Computed values

BaGe6 (Cmcm)
functional: r2SCAN
density: 5.89 g/cm³
energy above competing phases: 91 meV/atom
cohesive energy: 3.80 eV/atom
states at Fermi level: 0.31 per eV per atom

Lu2Ni2Ga (Immm)
functional: PBEsol
net moment: 0.00 μB per atom

ZrTi5N4 (C2/m)
functional: revTPSS
net moment: 0.00 μB per atom

ZrCuGa2 (P4/mmm)
functional: r2SCAN
bulk modulus: 122 GPa

Hf8GeTe7Se32 (C2/m)
functional: LDA
shear modulus: 22 GPa
Young's modulus: 55 GPa

LiCd2GaS4 (I-42m)
functional: a hybrid's calculation of manganese's light (HSE06 ΔSCF on r2SCAN+U's structure, scaled to measurement)
energy of Mn²⁺'s emission: 2.154 eV

Ca12Fe8Zr8Si3CO48 (I-4)
functional: r2SCAN+U
shear modulus: 65 GPa
Young's modulus: 167 GPa

Hf4Co2Cd5 (P2/m)
functional: r2SCAN
net moment: 0.00 μB per atom

TlYTe2 (R-3m)
functional: r2SCAN+rVV10
density: 6.65 g/cm³
energy above competing phases: -54 meV/atom
cohesive energy: 4.15 eV/atom
observed: density = 6.49 g/cm³ (α-NaFeO2 type, X-ray density)

Ag7Cd4NiGe4S16 (P1)
functional: r2SCANh
largest atomic moment: 0.94 μB
magnetisation: 0.02 T

Sr7YCu8O16 (I4/mmm)
functional: r2SCAN+U
net moment: 0.00 μB per atom

CuAlSeS (Cc)
functional: r2SCAN
binding energy of a hydrogen-like donor: 39.8 meV
orbital radius of a hydrogen-like donor: 21.5 Å
static permittivity that screens a point charge: 8.4